{"compound": "orthorhombic Co6FeMn5(010) surface", "space_group": "Cmmm, no. 65", "system": "17.9 Å film", "method": "r2SCAN+rVV10", "net moment [μB/atom]": 2.29}
{"compound": "cubic BiAuTe(001) surface", "space_group": "P213, no. 198", "system": "10.3 Å film", "method": "hybrid DFT (HSE06)", "ionization energy [eV]": 4.62}
{"compound": "cubic MnCr2V", "space_group": "F-43m, no. 216", "system": "neutral Mn vacancy (Vac_Mn), 32-atom cell", "method": "DFT (PBEsol)", "density of states within about 0.4 eV of the Fermi level [states/eV per atom]": 0.737, "net spin moment of the cell [μB]": 0.000, "largest spin moment on one atom [μB]": 0.000}
{"compound": "monoclinic TaLaN2O(010) surface", "space_group": "P21/m, no. 11", "system": "3.9 Å film", "method": "hybrid DFT (HSE06)", "calculated band gap [eV]": 3.51, "expt.": "bulk TaLaN2O (phase not stated): optical gap = 2.0 eV (powder, diffuse reflectance onset)"}
{"compound": "rhombohedral Bi2AuSb(10-10) surface", "space_group": "R-3m, no. 166", "system": "5.0 Å film", "method": "HISS", "density of states within about 0.2 eV of the Fermi level [states/eV per atom]": 0.168}
{"compound": "orthorhombic TaYN2O", "space_group": "Pmc21, no. 26", "method": "hybrid DFT (HSE06)", "lattice constant a [Å]": 7.846, "lattice constant b [Å]": 5.493, "lattice constant c [Å]": 5.677, "density [g/cm³]": 8.521, "mean distance to the nearest neighbour [Å]": 2.063, "shortest distance between two atoms [Å]": 1.959}
{"compound": "La6AuAg2", "space_group": "P-3m1", "method": "hybrid DFT (HSE06)", "remark": "doubtful: it includes the strain energy of another functional's geometry", "energy of formation [eV/atom]": -0.24}
{"compound": "orthorhombic Co2C (dicobalt carbide)", "space_group": "Pnnm, no. 58", "method": "DFT (PBEsol)", "volume [Å³/atom]": 8.8, "expt.": "volume = 9.38 Å³/atom (diffraction)"}